Simulation summary

NaCl-type lanthanum nitride was studied in MS2, where its formation energy from the elements equals -1.4 eV/atom. In the lab, it shows a formation enthalpy of -72 kcal/mol (298 K).
2-manganese tetraphosphide [No. 2] was studied in r2SCAN, where its formation energy from the elements equals -0.3 eV/atom.
Within PBEsol, lanthanum dititanate [No. 4] is found to have a formation energy from the elements of -3.4 eV/atom.
Within PBE, FeB-type YPt [Pnma] is found to have a formation energy from the elements of -1.3 eV/atom. Measurements on it find a formation enthalpy of -208 kJ/mol (powder, direct synthesis calorimetry at 1473 K).
intermetallic MnPd [No. 221] was studied in revPBE, where its formation energy from the elements equals -0.4 eV/atom.
K₃Ta₂AsSe₁₁ [No. 9] was studied in PBEsol, where its formation energy from the elements equals -0.7 eV/atom.
intermetallic Lu₅Sn₃ [No. 193] was studied in revPBE+D3, where its formation energy from the elements equals -0.7 eV/atom.
Within revPBE+D3, Cr3Ir [Pm-3n] is found to have a formation energy from the elements of -0.1 eV/atom.
Within HSE06+D3, Ag₂In₂GeSe₆ [No. 9] is found to have a formation energy from the elements of -0.4 eV/atom.
Hf3Ge2 [P4/mbm] was studied in PBE+D3, where its formation energy from the elements equals -0.8 eV/atom.
B2 HoRh was studied in LDA, where its formation energy from the elements equals -0.9 eV/atom. When it is measured, the formation enthalpy is -174 kJ/mol (298 K, high temperature calorimetry).
Within vdW-DF2, kyawthuite (bismuth antimonate) is found to have a formation energy from the elements of -1.4 eV/atom.